First-principles data

Task: estimate the r2SCAN result for NbTiCo10 [P312, no. 149] (at a pressure of 1.5 GPa) (remark: doubtful).
Answer: calculated E_gap 0.00 eV

Task: estimate the B3LYP result for CO2 (carbon dioxide) [P42/mnm, no. 136] (at a pressure of 2 GPa).
Answer: calculated E_gap 8.75 eV

Task: estimate the rVV10 result for ordered WTe1.75S0.25 [Pm, no. 6].
Answer: calculated E_gap 0.00 eV

Task: estimate the r2SCAN result for Sr3SiO [Imma, no. 74] (-0.5% equibiaxial strain in (100)).
Answer: calculated E_gap 0.40 eV
Experimentally, unstrained Sr3SiO (Pnma) has a band gap of 0.84 eV (powder, diffuse reflectance).

Q: What does r2SCAN give for Ba2UZnO6 [Fm-3m, no. 225] ((001) plane strained biaxially by +4.5%, remaining dimensions unchanged)?
A: The calculated E_gap is 1.96 eV.

Task: estimate the GLLB-SC result for HfS3 (hafnium trisulfide) [P21/m, no. 11] (+3% [100] uniaxial strain, lateral dimensions fixed).
Answer: calculated E_gap 2.01 eV
Experimentally, unstrained HfS3 (monoclinic P2_1/m, P21/m) has a band gap of 2.45 eV (single crystal, UV-VIS absorption).

Task: estimate the SG4 result for Mg3Ag4Al [I4/mmm, no. 139] (in the Mg3Pd4Al lattice).
Answer: calculated E_gap 0.00 eV

Task: estimate the HSE06 result for Sc3Ga2Al2N7 [R3m, no. 160] (uniaxially strained by -1.2% along [11-20]).
Answer: calculated E_gap 1.80 eV

Task: estimate the HSE06 result for CoPtNi2Si4 [Fmm2, no. 42] (I4mm site ordering, fraction of unlike pairs = 100%).
Answer: calculated E_gap 0.00 eV

Task: estimate the optB88-vdW result for Zr3NiLiCuAl3 [P-62c, no. 190] (at a pressure of 12 GPa).
Answer: calculated E_gap 0.00 eV

Task: estimate the r2SCAN result for MgCu2GeSe4 [I-4, no. 82] (in the MgCu2SnSe4 lattice).
Answer: calculated E_gap 0.34 eV

Task: estimate the PBEsol result for W2CoNiSi2 [R-3m, no. 166].
Answer: calculated E_gap 0.00 eV

Task: estimate the TPSSh result for LaY3Hf4O14 [R-3m, no. 166] (-0.5% equibiaxial strain in (0001)).
Answer: calculated E_gap 4.63 eV

Q: What does HSE06 give for Ni3AgSn2Sb [Cm] (-3% biaxial strain in the (100) plane)?
A: The calculated E_gap is 0.00 eV.

Task: estimate the PBEsol result for Ta4Mo3Ir [Pmmm] (+2.4% biaxial strain in the (001) plane).
Answer: calculated E_gap 0.00 eV

Task: estimate the HSE06 result for TmCuGe [P63mc, no. 186] (uniaxially strained by +1.2% along [11-20]).
Answer: calculated E_gap 0.00 eV

Task: estimate the HISS result for AuCu5 [P-62m, no. 189].
Answer: calculated E_gap 0.00 eV

Q: What does HISS+SOC give for AuSi [P63/mmc, no. 194]?
A: The calculated E_gap is 0.00 eV.

Q: What does HSEsol give for Be2Si [Fm-3m, no. 225]?
A: The calculated E_gap is 0.00 eV.

Q: What does HSE06 give for Cd2Sn2PSb3 [C2, no. 5] (-1.2% equibiaxial strain in (001))?
A: The calculated E_gap is 0.30 eV.

Q: What does r2SCAN give for Ag7Ga2 [P-3m1, no. 164]?
A: The calculated E_gap is 0.00 eV.

Q: What does PBEsol give for Sr2LaTaO6 [C2/m, no. 12] (-1% equibiaxial strain in (001))?
A: The calculated E_gap is 3.52 eV.

Task: estimate the HSE06 result for CdSiCl6 [R-3, no. 148].
Answer: calculated E_gap 3.65 eV

Q: What does ωB97X give for YScCO [P63mc, no. 186]?
A: The calculated E_gap is 6.79 eV.

Q: What does r2SCAN give for CaCdV2O7 [C2, no. 5]?
A: The calculated E_gap is 3.33 eV.

Q: What does r2SCAN give for Zr2Ti2C3 [C2/m, no. 12] (shear strain of +1.5% between the [001] and [010] directions)?
A: The calculated E_gap is 0.00 eV.

Task: estimate the GW (G₀W₀@PBE) result for α-lithium nitride (+1.2% equibiaxial strain in (0001)).
Answer: calculated E_gap 1.71 eV
In experiments on unstrained Li3N (P6/mmm), the band gap is 2.2 eV (300 K).

Q: What does HSE06 give for MgZnMo2N4 [P-3m1, no. 164] (uniaxially strained by -2.4% along [0001])?
A: The calculated E_gap is 1.19 eV.

Q: What does HSE06 give for Cr3C2 (chrome carbide) [Cmcm, no. 63] (uniaxially strained by +2.4% along [010])?
A: The calculated E_gap is 0.00 eV.
Measurements on unstrained Cr3C2 (Pnma) find a band gap of 0 eV (metallic, no gap).

Q: What does HSE06 give for HgZnO2 [R-3m] (-0.8% biaxial strain in the (10-10) plane) (remark: doubtful: a label or description may not fit the structure that was computed)?
A: The calculated E_gap is 2.42 eV.

Q: What does HSE06 give for CuPTe3 [Cmc21, no. 36]?
A: The calculated E_gap is 0.00 eV.

Q: What does r2SCAN0 give for Cd2Be4Se3Te3 [P3m1, no. 156]?
A: The calculated E_gap is 2.22 eV.